DFT results

## chalcopyrite CuGaTe2 (space group I-42d), Co substituting for Cu, 1 in 8
hybrid DFT (HSE06) results
remark: doubtful
calculated widest band gap in the vicinity of the Fermi level: 0.816 eV
measured: undoped CuGaTe2 (I-42d): band gap = 1.24 eV (at about 300 K)

## chalcopyrite CuBSe₂, Fe incorporated on the B sublattice (Fe(B)), 1 out of 10
evGW@r2SCAN results
remark: doubtful
calculated widest band gap in the vicinity of the Fermi level: 1.811 eV
calculated HOMO-LUMO energy gap ΔEHL: 1.811 eV